At the B3PW91 level, Bi substituting for In in YInO3 (P63cm) (1 in 6) shows a calculated widest DOS gap near the Fermi level EF of 3.316 eV and a calculated energy of the lowest unoccupied state relative to the highest occupied state of 3.316 eV. Experimentally, undoped YInO3 (P63cm) has a band gap of 3.8 eV (powder, diffuse reflectance edge). According to DFT-HSE06, the Zr_Sc defect (4-fold site) in AgSc5Se8 (I-4m2) (1-in-10 replacement) has a calculated widest DOS gap near the Fermi level EF of 1.864 eV and a calculated energy of the lowest unoccupied state relative to the highest occupied state of 0.000 eV. According to MACE-MPA-0 (machine-learned potential), the (010) surface of Ti4Ir3 (P-1) (11.5 Å film) (remark: doubtful) has a specific surface energy of 1.94 J/m2. At the DFT-PBEsol level, the Se_At defect in CaHOAt (C2/m) (1-in-8 replacement) (remark: doubtful) shows a total spin moment ms of the cell of 0.266 μ_B and a largest atomic spin magnetic moment of 0.077 μ_B. According to HSE06+D3(BJ), a 2D sheet of Sn2HfS4Se2 (C2/m) (2 layers thick) has an electron affinity (EA) of 5.35 eV. At the PET-OMat-S (machine-learned potential) level, the Na_Si defect in stishovite (silica) (P4_2/mnm) (1-in-16 replacement) shows a substitution energy of 10.41 eV. According to AM05, a neutral Ge-on-W antisite in WRu3Ge4 (R3) (32-atom cell, from the pure elements) (remark: doubtful: it includes the strain energy of another functional's geometry) has a formation energy of 1.01 eV. At the r2SCAN+D3(BJ) level, a neutral Se vacancy (site 2 of 3) in Hf2Se3Te (C2/m) (24-atom cell) shows an average DOS within approximately ±0.4 eV of the Fermi level of 0.298 states/eV per atom. According to r2SCAN+SOC, a (100)-oriented Ir2Hf2Ca surface (I4/mmm) (thickness t = 8.8 Å) has an average DOS within approximately ±0.2 eV of the Fermi level of 0.727 states/eV per atom. At the DFT-HSE06 level, AlOsMoLi (F-43m) (remark: doubtful: it includes the strain energy of another functional's geometry) shows a formation enthalpy of -0.35 eV atom⁻¹. According to SOGGA, a 2D sheet of B2S2O9 (C2) (layer number N = 1) has an electron affinity (EA) of 2.07 eV. At the HSE06+D3 level, the P_Se defect (site 2 of 2) in SeO2 (selenium dioxide) (Pmc2_1) (1-in-8 replacement) shows a calculated widest DOS gap near the Fermi level EF of 3.211 eV, a calculated energy of the lowest unoccupied state relative to the highest occupied state of 3.211 eV, a total spin moment ms of the cell of 1 μ_B and a largest atomic spin magnetic moment of 0.287 μ_B. According to DFT-PBEsol, a (11-20)-oriented film of GaPt2Mg4Ge (about 11 Å thick, orientation given in the ordered crystal's axes, with cadmium in place of the outermost magnesium) (remark: doubtful) has an average DOS within approximately ±0.2 eV of the Fermi level of 0.383 states/eV per atom. According to DFT-r2SCAN, a (100)-oriented Au3Ni4 surface (I4/mmm) (thickness t = 6.9 Å) has a calculated band gap of 0.00 eV. According to GAM, Mn2HfZr2S8 (C2/m) has a magnetic moment per atom of 0.77 Bohr magnetons per atom. At the DFT-HSE06 level, a neutral Al vacancy (site 3 of 6) in RuCu3Al6 (P3m1) (30-atom cell, from the pure elements) (remark: doubtful: it includes the strain energy of another functional's geometry) shows a formation energy of 2.80 eV. According to r2SCAN+D3(BJ), the Te_Bi^0 defect (site 3 of 4) in ordered Bi2S1.5Te1.5 (Cm) (supercell size: 30 atoms) (remark: doubtful: the moment doesn't fit the electron count, so bands are partly filled on this k-mesh) has a total spin moment ms of the cell of 0.778 μ_B and a largest atomic spin magnetic moment of 0.195 μ_B. At the DFT-HSE06 level, a (110)-oriented film of AlYSi (about 7 Å thick, orientation given in the ordered crystal's axes, with gallium in place of the outermost aluminum) shows a calculated band gap of 0.00 eV. According to DFT-PBEsol, a (110)-oriented Rh4RuHf5 surface (P4/mmm) (thickness t = 4.6 Å) has a work function of 3.98 eV. According to WC, a (10-10)-oriented film of SnTi2 (approximately 8 Å thick, with Ga on the outermost Sn sites) has an average DOS within approximately ±0.2 eV of the Fermi level of 1.269 states/eV per atom, a degree of spin polarisation around EF of -3.99 % and a largest atomic spin magnetic moment of 0.346 μ_B. At the DFT-HSE06 level, the Zr_Ta defect in CoTa2 (I4/mcm) (1-in-16 replacement) shows an average DOS within approximately ±0.4 eV of the Fermi level of 0.637 states/eV per atom. According to DD-r2SCANH, InCuCl4 (I-4) (remark: doubtful) has a calculated widest DOS gap near the Fermi level EF of 4.063 eV. According to DFT-PBEsol, a (101)-oriented Fe2RuZr3 surface (P4/mmm) (thickness t = 6.0 Å) has a work function of 3.83 eV. At the MACE-MPA-0 (machine-learned potential) level, ordered W1.5Mo1.5CrN4 (P3m1) shows a bulk modulus K of 431 GPa. At the SCAN+rVV10 level, a (001)-oriented CrZrB surface (P4/nmm) (thickness t = 13.4 Å) shows an average DOS within approximately ±0.2 eV of the Fermi level of 0.629 states/eV per atom. At the OFR2 level, a (110)-oriented AlGaNAs surface (Pmn2_1) (thickness t = 12.6 Å) (remark: doubtful: it includes the strain energy of another functional's geometry) shows a specific surface energy of 0.91 J/m2. At the r2SCAN+D3(BJ) level, the Bi_Mo defect (site 1 of 2) in Mo3TaSe6Te2 (P-6m2) (1-in-12 replacement) (remark: doubtful: the cells may differ in a second way, such as a distortion that only some of them made, so their differences needn't come from the stated change) shows an average DOS within approximately ±0.4 eV of the Fermi level of 0.349 states/eV per atom. At the DFT-r2SCAN level, AlCo8Nb2Ti (Fmm2) (remark: doubtful: the average over energy may be far from the value at the Fermi level itself, and can even change the other way) shows an average DOS within approximately ±0.4 eV of the Fermi level of 0.737 states/eV per atom. At the vdW-DF-cx level, β-nickel monoaluminide shows an average DOS within approximately ±0.4 eV of the Fermi level of 0.444 states/eV per atom. According to DFT-HSE06, a (311)-oriented L12 Ir3Nb surface (thickness t = 4.7 Å) (remark: doubtful: it includes the strain energy of another functional's geometry) has a specific surface energy of 3.41 J/m2. At the HSE12+SOC level, a (100)-oriented Hg2CuBS4 surface (I-4) (thickness t = 5.4 Å) shows an electron affinity (EA) of 3.01 eV. According to DFT-r2SCAN, the Au_In defect (site 2 of 2) in ε-indium monoselenide (P-6m2) (1-in-16 replacement) (remark: doubtful: it includes the strain energy of another functional's geometry) has a substitution energy of 2.09 eV.